Simulation summary

formula & space group & case & theory & minimum over k of E$_{c}$(k) − E$_{v}$(k) in r2SCAN-based G0W0 [eV] & G₀W₀/r²SCAN gap difference E$_{g}$(direct) − E$_{g}$(fundamental) [eV] & measured \\
\hline
Lu$_{2}$Mo$_{4}$O$_{15}$ & P2$_{1}$/c, no. 14 & start: r²SCAN & G₀W₀@r²SCAN & 6.00 & 0.10 & - \\
Li2CdSnS4 & Pmn21 & start: r²SCAN & G₀W₀@r²SCAN & 3.76 & 0.00 & band gap = 3.26 eV (powder, diffuse reflectance) \\